DFT results

Formula & Symmetry & Case & Method & Remark & Result & observed \\
\hline
ZrWC$_2$ & P$\bar{6}$m2, No. 187 & - & LAK & doubtful: it includes the strain energy of another functional's geometry & formation energy per atom -0.06 eV per atom & - \\
MgZnSSe & P3m1, No. 156 & - & hybrid DFT (HSE06) & - & computed smallest direct gap 2.892 eV & - \\
GeZr$_2$TiO$_8$ & P$\bar{4}$m2, No. 115 & - & DFT (r2SCAN) & - & hole conductivity effective mass (directional harmonic mean) 1.319 mₑ & - \\
hcp Ag & - & - & GFN1-xTB (tight binding) & - & elastic modulus C$_{44}$ 23.49 GPa & - \\
Fe2CoPd & P4/mmm & - & DFT (PBEsol) & - & mean density of states in a window of roughly ±0.4 eV centred on E$_F$ 0.832 states/eV per atom; spin polarization P close to the Fermi level -59.96 %; max. atomic spin moment m$_s$ 2.934 Bohr magnetons & - \\
MgGeSn$_2$O$_6$ & R3, No. 146 & - & mBJ & - & computed smallest direct gap 2.785 eV & - \\
PbCdS2 & Cm & - & r2SCAN+rVV10 & - & V/N 23.7 A^3/atom & - \\
tetragonal WSi$_2$ & I4/mmm, No. 139 & -2.4% biaxial strain parallel to (001) & WC & - & mean density of states in a window of roughly ±0.2 eV centred on E$_F$ 0.099 states/eV per atom; E$_{strained}$ − E$_{unstrained}$ 26.64 meV atom⁻¹; direction-averaged in-plane stress σ$_{ip}$ (positive for tension) -13.80 GPa & - \\
w-BN & P6$_3$mc, No. 186 & - & DFT (PBEsol) & - & frequency of the lowest Γ-point optical mode (negative values denote imaginary frequencies) 469.6 cm-1; average high-frequency dielectric constant 4.577 & BN (cubic, F-43m): electronic permittivity = 4.5 (300 K) \\
Cd$_3$S$_2$Se & P3m1, No. 156 & - & mBJ & - & computed band gap 2.24 eV & - \\
ordered Sn$_{0.2}$Si$_{0.3}$Ge$_{0.5}$ & I$\bar{4}$m2, No. 119 & - & DFT (LDA) & doubtful: it includes the strain energy of another functional's geometry & formation energy per atom 0.07 eV per atom & - \\
beta-NiMn & - & -1% biaxial strain parallel to (001) & MEAM (force field) & - & V/N 12.1 A^3/atom & unstrained NiMn (Pm-3m): volume = 13.23 Å³/atom (diffraction) \\